Computed values

## Fe1 Mn2 Nb1 O6 (space group R3)
PW91 results
remark: not the ground state
electronic density of states near the Fermi level (within about 0.2 eV): 0.409 states/eV per atom
spin polarization around the Fermi energy: -78.46 %
max. atomic spin moment ms: 3.946 μ_B

## HfSi4CGe4 (space group R3m)
DFT-PBEsol results
electronic density of states near the Fermi level (within about 0.2 eV): 0.509 states/eV per atom

## ordered AlP0.5As0.5 (space group R3m), -0.5% [1-100] uniaxial strain
DFT-PBEsol results
E(ε) − E(0): 0.202 meV per atom
σ_uniaxial (tensile > 0): -0.568 GPa

## Ti2Mn2CdGe7 (space group I-4m2)
DFT-PBE results
V/N: 16.6 Å3/atom

## Ga2Al2Se3S (space group P3m1), at 1.5 GPa
r²SCAN+D4 results
calculated band-gap energy: 1.24 eV

## Bi1 Ta1 Te4 (space group P-6m2)
PBE+D3(BJ) results
E_form: -0.09 eV atom⁻¹

## Pb1 Se1 Sn1 Te1 (space group P4/mmm), +3% [100] uniaxial strain
PET-MAD-S 1.6 (machine-learned potential) results
V/N: 31.7 Å3/atom

## Ba1 O6 Sn1 Zr2 (space group I-42m)
DFT (r2SCAN) results
V/N: 14.4 Å3/atom

## Co1 Fe2 Mn1 (space group P-6m2)
DFT (r2SCAN) results
calculated band-gap energy: 0.00 eV

## Al1 Be2 Ga1 Ir4 (space group R-3m)
PET-OMat-S (machine-learned potential) results
V/N: 12.6 Å3/atom

## Ba2 Ga1 Te5 Y1 (space group Cmc21), -2.4% [001] uniaxial strain
DFT (LDA) results
calculated band-gap energy: 0.22 eV
experiment: unstrained Ba2 Ga1 Te5 Y1 (Cmc21): band gap = 1.08 eV (powder, diffuse reflectance)

## Ba1 O4 Rh1 Sr1 (space group I4mm)
DFT-PBEsol results
remark: doubtful
electronic density of states near the Fermi level (within about 0.2 eV): 0.539 states/eV per atom
spin polarization around the Fermi energy: -28.08 %
max. atomic spin moment ms: 0.525 μ_B

## Al2 La1 Lu1 O6 (space group R32)
DFT-PBEsol results
electron effective mass m*: 1.57 m_e

## Ru5Co4Ni (space group P4/mmm), on the lattice of Fe5Co4Ni
DFT-PBEsol results
remark: doubtful
net spin moment: 0.53 μ_B/atom

## ordered Sn0.6Si0.4 (space group Cm), (001) plane strained biaxially by -3%
DFT-PBEsol results
V/N: 27.2 Å3/atom

## La2Co2I (space group P-6m2)
PET-OMat-S (machine-learned potential) results
E_form: -0.66 eV atom⁻¹